Computed values

compound; space group; system; method; remark; result; observed
spinel Sn3N4; Fd-3m; -; DFT-HSE06; -; cell length a 8.998 Å; a = 9.037 Å (powder, neutron diffraction)
triclinic iron pyroborate; P1̄, no. 2; -; DFT-r2SCAN; -; formation enthalpy -2.00 eV/atom; -
PbFCl-type bismuthyl bromide; -; -; RPBE; it relaxed far from the starting structure; formation enthalpy -1.02 eV/atom; formation enthalpy = -297 kJ/mol
orthorhombic ruthenium sesquisilicide; Pbcn, no. 60; -; DFT-HSE06; -; formation enthalpy -0.80 eV/atom; -
tetragonal HoAu₂; I4/mmm, no. 139; -; revPBE+D3; -; "cell length a 3.650 Å; c lattice constant 8.936 Å"; a = 3.676, c = 8.934 Å (CaC2 type)
γ-cuprous bromide; -; -; r2SCAN0; -; bulk elastic modulus 45 GPa; bulk modulus = 39 GPa (zincblende)
orthorhombic Mn₃B₄; Immm, no. 71; -; DFT-HSE06; in its own antiferromagnetic order; net magnetization 0.00 μB per atom; -
CsCl-type nickel monoaluminide; -; -; rev-vdW-DF2; -; volume per atom 11.9 Å³/atom; volume = 11.96 Å³/atom (diffraction)
zircon-type gadolinium vanadate; -; -; RPBE; -; "cell length a 7.364 Å; c lattice constant 6.419 Å"; a = 7.199, c = 6.335 Å (powder)
Li2Mo2O5(SeO3)2; Pmn21; -; vdW-DF-cx; -; volume per atom 13.1 Å³/atom; -
tetragonal lutetium nickel borocarbide; I4/mmm, no. 139; -; DFT (LDA); -; "single-crystal elastic constant C33 347 GPa; single-crystal elastic constant C44 61.7 GPa; single-crystal elastic constant C66 164 GPa"; C33 = 306.8 GPa (77 K, ultrasonic phase method), C44 = 59.7 GPa (77 K, ultrasonic phase method), C66 = 157.1 GPa (77 K, ultrasonic phase method)
α-tin; Fd3̄m, no. 227; -; r2SCANh; -; volume per atom 35.0 Å³/atom; volume = 34.19 Å³/atom (diffraction)
orthorhombic Ba₃Tb₂P₄S₁₆; Pbcn, no. 60; geometry optimized with r2SCAN; PBE0; 4f levels left out; calculated smallest valence-to-conduction band separation at the same k-point 4.13 eV; -
Dy2S3; Pnma; on the r2SCAN structure; PBE0; 4f levels left out; calculated band-gap energy 2.15 eV; band gap = 1.77 eV (orthorhombic)
zircon lutetium orthovanadate; -; -; MS2; -; "cell length a 7.029 Å; c lattice constant 6.195 Å"; a = 7.024, c = 6.229 Å (single crystal, 296 K, single-crystal XRD)
γ-Ni₃₁Si₁₂; -; -; B3LYP; -; formation enthalpy -0.36 eV/atom; formation enthalpy = -0.4459 eV/atom
Pb5Ge3O11; P3; -; PBE0; -; "cell length a 10.363 Å; c lattice constant 10.816 Å"; a = 10.19, c = 10.624 Å (ferroelectric, trigonal P3)
pyrite-type platinum diantimonide; Pa3̄, no. 205; -; revPBE+D3; -; "aggregate shear modulus 64.3 GPa; isotropic Young's modulus 164 GPa; isotropic Poisson ratio ν 0.279; single-crystal elastic constant C11 244 GPa; single-crystal elastic constant C12 64.3 GPa; single-crystal elastic constant C13 64.3 GPa"; C11 = 260 GPa (pyrite, single crystal, 298 K, ultrasonic pulse-echo), C12 = 68 GPa (pyrite, single crystal, 298 K, ultrasonic pulse-echo)
1T-vanadium diselenide; -; -; PET-OMat, harmonic, on a structure that the potential relaxed and DFT didn't; without LO-TO splitting; maximum zone-center phonon frequency (no LO-TO splitting) 335 cm⁻¹; -
samarium orthoaluminate perovskite; -; -; HSE06+D3; -; formation enthalpy -3.56 eV/atom; formation enthalpy = -1790 kJ/mol (perovskite, 298 K)
sursassite (Mn₂Al₃Si₃O₁₁(OH)₃); -; -; BLYP; -; m_spin(Mn) 4.20 μ_B; -
triclinic KAg₂SbS₃; P1̄, no. 2; -; r2SCAN+D4; -; "cell length a 6.741 Å; length of lattice vector b 9.366 Å; c lattice constant 10.872 Å; unit-cell parameter α 90.67 deg; β 93.18 deg; interaxial angle gamma 90.65 deg"; -
Os2Si3; Pbcn; -; r2SCAN0; -; "cell length a 11.101 Å; length of lattice vector b 8.898 Å; c lattice constant 5.552 Å"; a = 11.094, b = 8.927, c = 5.551 Å (diffraction, on the paper's own axes)
Heusler Pd2TiSn; Fm-3m; -; DFT-HSE06; -; formation enthalpy -0.73 eV/atom; -